Simulation summary

* In in I-43d, cubic, (001) slab, 9.0 Å film: r2SCAN meta-GGA (remark: doubtful) DOS within ~0.2 eV of EF 0.408 states/eV per atom
* ZrHfN2 in P-6m2, hexagonal, neutral vacancy on the Hf sublattice (V_Hf), 36-atom cell, from the pure elements: optB88-vdW (remark: doubtful: it includes the strain energy of another functional's geometry) formation energy 3.89 eV
* NiCe2Si3 in P-6m2, hexagonal, (11-20) slab, 6.0 Å film: DFT (PBEsol) surface energy per unit area 1.60 J/m²
* Ta2ZrC3 in I4/mmm, tetragonal, (001) slab, 13.5 Å film: DFT (PBEsol) mean NN distance 2.192 Å, slab thickness between the outermost nuclei 11.40 Å, separation of the closest pair of atoms 2.093 Å
* α-cristobalite GeO2 in P41212, tetragonal, (001) slab, 11.0 Å film: DFT (PBE) calculated bandgap energy 1.90 eV; vs experiment: bulk GeO2 (rutile, P42/mnm): band gap = 4.68 eV
* Al2MgH8, 2D form: SCAN IP 8.18 eV
* 4H-SnS2 in P63mc, hexagonal: PBE+D3(BJ) volume per atom 22.6 Å³ per atom
* CuSrSb in P63/mmc, hexagonal, neutral vacancy on the Cu sublattice (V_Cu), 24-atom cell, from the pure elements: WC (remark: doubtful: it includes the strain energy of another functional's geometry) formation energy 0.13 eV
* NiCuS2 in P3m1, trigonal, substitutional Zn impurity at the Ni site (Zn_Ni) (site 3 of 3), 1 in 9: DFT (PBE) (remark: doubtful: it includes the strain energy of another functional's geometry) substitutional energy -0.37 eV
* thortveitite-type Mg2As2O7: PBE+D3(BJ) calculated minimum direct band gap 2.932 eV
* TiAlHf2C4 in Pmmm, orthorhombic, neutral vacancy on the Hf sublattice (V_Hf), 32-atom cell, from the pure elements: PET-MAD-S 1.6 (machine-learned potential) formation energy 9.86 eV
* Zr2InScN4 in R3m, rhombohedral: DFT (PBEsol) DOS within ~0.4 eV of EF 0.203 states/eV per atom
* L12 PdAu3 in Pm-3m: DFT (PBEsol) (remark: doubtful) DOS within ~0.4 eV of EF 0.378 states/eV per atom
* NaLaTi2O6 in Amm2: MACE-MPA-0 (machine-learned potential) volume per atom 12.0 Å³ per atom
* Cu8PdMg3 in P-4m2, tetragonal: DFT (PBEsol) unit-cell parameter a 4.829 Å, unit-cell parameter c 6.937 Å
* AgTi3S3 in P63/mmc, hexagonal, (0001) slab, 11.2 Å film: DFT (PBEsol) work function 3.90 eV
* Cu2O in Pn-3m, cubic, (111) slab, 10.0 Å film: DFT (PBE) surface energy per unit area 0.74 J/m²
* HfZrO4 in Cmmm, (010) surface, 3.5 Å film: DFT (PBE) mean NN distance 2.058 Å, slab thickness between the outermost nuclei 2.553 Å, separation of the closest pair of atoms 2.051 Å
* CdCl2 in R-3m, rhombohedral, 2D form, 2 layers: PBE+D3(BJ) calculated bandgap energy 3.77 eV; vs experiment: bulk CdCl2 (R-3m): band gap = 6.4 eV (single crystal, near-normal-incidence reflectance)
* PbAu2Ca2 in P4/mbm, tetragonal, substitutional As impurity at the Pb site (As_Pb), 1 in 6: DFT (PBEsol) unit-cell parameter a 8.044 Å, unit-cell parameter c 3.696 Å, avg. dopant–NN distance (14 neighbors) 3.385 Å, volume change per atom -1.385 %
* tetragonal PbTiO3 in P4mm, Bi substituting for Pb, 12.5% Bi: DFT (PBE) calculated largest energy gap near the Fermi level 1.909 eV, calculated energy of the lowest unoccupied state relative to the highest occupied state 0.000 eV
* Ta2O5 in Cmmm, orthorhombic, (010) slab, 19.5 Å film: DFT (PBEsol) IP 5.64 eV
* Ca2GeSn3O6 in Cm, monoclinic: DFT (PBEsol) volumetric mass density 4.825 g/cc, mean NN distance 2.110 Å, unit-cell parameter a 10.65 Å, cell length b 5.411 Å, unit-cell parameter c 7.426 Å, lattice angle β of the conventional cell 103.4 degrees
* Cd2RbCsBr6 in Fm-3m, cubic: AM05 (remark: doubtful) hole conductivity effective mass (directional harmonic mean) 1.190 m0